Calculated properties

HSE06+D3(BJ) gives Br (bromine) [C2/m] (at 4 GPa) a mean atomic volume of 27 Å³/atom. When Br (Cmce) at ambient pressure is measured, the volume is 31.89 Å³/atom (5 K, diffraction).
PBEsol predicts that LiMgPtPb [F$\bar{4}$3m] has a bulk modulus B$_0$ of 81 GPa.
PBEsol predicts that Y2SnTe4 [P1] (Cm order) has an energy difference ΔE with respect to the C2/m ordered configuration of -3.683 meV/atom.
MACE-MPA-0 (machine-learned potential) gives Nb$_2$S$_5$ [C2/m] a softest optical mode frequency at q = 0 (negative if unstable) of -112.7 1/cm.
r2SCAN gives RbCsO6 [Cmmm] a calculated band-gap energy of 0.0 eV.
r2SCAN-L gives Ta3NiGe2Si2 [Pmm2] a calculated band-gap energy of 0.0 eV.
PBEsol predicts that TiVRh [P2/c] ((001) in-plane biaxial strain of -1.5%) has a mean atomic volume of 14 Å³/atom.
r2SCAN predicts that TiGeSe [P4/nmm] has a lattice parameter a of 3.603 Å, a lattice constant c of 7.900 Å, a volumetric mass density of 6.458 g/cm³, an average nearest-neighbor distance of 2.654 Å, a minimum first-shell distance around Ti of 2.707 Å and a distance from Ti to its farthest first-shell neighbor of 2.841 Å.
MACE-MPA-0 (machine-learned potential) predicts that InAl$_4$PSb$_4$ [R3m] has an elastic stiffness constant C$_{44}$ of 20.55 GPa, a Voigt-Reuss-Hill Poisson ratio ν$_{VRH}$ of 0.308, a Vickers hardness (empirical model) of 3.471 GPa, a longitudinal sound speed in the polycrystalline material of 4.413 km/s, a polycrystalline transverse sound velocity of 2.324 km/s and a Debye temperature from elastic constants of 252.1 K.
HSE03 gives O3-NaCoO2 [R-3m] (+0.5% uniaxial strain along [1-100]) a calculated minimum vertical band gap of 3.923 eV.
N12-SX predicts that InGeTe$_3$ [P$\bar{3}$1m] ((0001) in-plane biaxial strain of +1%) has a calculated minimum vertical band gap of 1.277 eV.
r2SCAN0 predicts that Ag$_2$CdGeS$_3$Te [Cm] has a calculated band-gap energy of 2.0 eV.
r2SCAN+D3(BJ) gives C$_8$H$_6$N$_2$O$_2$Te$_4$ [P$\bar{1}$] (at 1.5 GPa) a mean atomic volume of 13 Å³/atom.
GLLB-SC gives PbMgS$_2$ [P3m1] (at 2 GPa) a m$_e$* of 0.58 m_0.
rev-vdW-DF2 predicts that YHI$_2$ [P6$_3$/mmc] has a formation energy per atom of -1.5 eV atom⁻¹.
MS-B86bl predicts that Mn$_2$FeNi$_9$ [P$\bar{3}$m1] has a calculated band-gap energy of 0.0 eV.
HSE06 gives Mo$_2$TaV$_3$C$_4$ [P$\bar{3}$m1] a mean atomic volume of 11 Å³/atom.
PBEsol predicts that Na$_2$Al$_2$As$_3$ [P2$_1$/c] ((010) in-plane biaxial strain of -2.4%) (remark: without LO-TO splitting) has a highest phonon wavenumber at q = 0 (without LO–TO splitting) of 385 1/cm.
PBEsol predicts that a 2D sheet of TiCl$_3$ (titanium trichloride) (uniaxially strained by +2% along a shortest lattice vector) (remark: doubtful) has an IP of 5.1 eV.
r2SCAN+SOC gives LaTaO4 [Pbca] (-2.4% biaxial strain in the (001) plane) a hole effective mass m$_h$* harmonically averaged over directions of 1.035 m_0, a strain energy of 17.29 meV/atom and an average in-plane stress (tensile positive) of -8.327 GPa.
rMS-RPBEl predicts that c-hafnium(IV) nitride ((110) in-plane biaxial strain of -3%) has a mean atomic volume of 10 Å³/atom. As measured, unstrained Hf3N4 (I-43d) has a volume of 10.75 Å³/atom (diffraction).
PET-OMAD-S+D3(BJ) (machine-learned potential) gives C$_7$H$_9$NO$_2$S [P1] (at 2 GPa) a mean atomic volume of 8 Å³/atom. Experiment gives C7H9NO2S (P1) at ambient pressure a volume of 10.14 Å³/atom (295 K, diffraction).
TASK predicts that GaB$_2$N$_2$As [Fmm2] has a calculated minimum vertical band gap of 1.899 eV.
LDA+U predicts that RbUF6 [R-3] (remark: doubtful) has a Voigt–Reuss–Hill shear modulus of 11.66 GPa, an E$_{VRH}$ of 30.19 GPa, an elastic stiffness constant C$_{11}$ of 57.97 GPa, an elastic stiffness constant C$_{12}$ of 18.81 GPa, an elastic stiffness constant C$_{13}$ of 4.87 GPa and an elastic stiffness constant C$_{33}$ of 50.10 GPa.
LC-ωPBE+SOC gives Ba$_2$AuP [R3m] a softest optical mode frequency at q = 0 (negative if unstable) of 43.82 1/cm.
RPA@PBEsol gives FePt (iron platinum) [R$\bar{3}$m] (remark: doubtful: it includes the strain energy of another functional's geometry) a ΔE (vs. P4/mmm phase) of 100.1 meV/atom.
HSE06 predicts that Rh$_5$Cu$_3$ [Cmmm] has a formation energy per atom of 0.1 eV atom⁻¹.
r2SCAN predicts that triclinic ordered PdTe$_{0.5}$Se$_{0.5}$S [P1, no. 1] (+0.5% (001) biaxial strain) has a distance from Te to its farthest first-shell neighbor of 2.590 Å and an out-of-plane strain ε$_⊥$ for the (001) orientation of -0.813 %.
MACE-MPA-0 (machine-learned potential) gives CoNi$_3$SiGe [P3m1] (at 3 GPa) a mean atomic volume of 11 Å³/atom.
HSE06 gives Cd$_7$HgSe$_7$Te [P3m1] a calculated band-gap energy of 0.6 eV.
HSE06 predicts that chalcopyrite zinc tin antimonide (uniaxial [110] strain of +0.8%) has a calculated minimum vertical band gap of 0.450 eV. Experiment gives unstrained ZnSnSb2 (I-42d) a band gap of 0.4 eV.
PBEsol predicts that CaCuO$_2$ [Pmmn] has a density of states within about 0.2 eV of the Fermi energy of 0.325 states/eV per atom, a degree of spin polarisation around E$_F$ of -97.81 % and a largest single-site spin moment (m$_{max}$) of 0.567 μB. Experimentally, CaCuO2 (P4/mmm) has an ordered moment of 0.51 μB (for Cu).